Experiment gives MnRh (Pm-3m) a volume of 14.10 Å³/atom (diffraction).
Q: What does DFT (PBEsol) give for CsCl-type MnRh?
A: The cell volume per atom is 13.3 Å3/atom.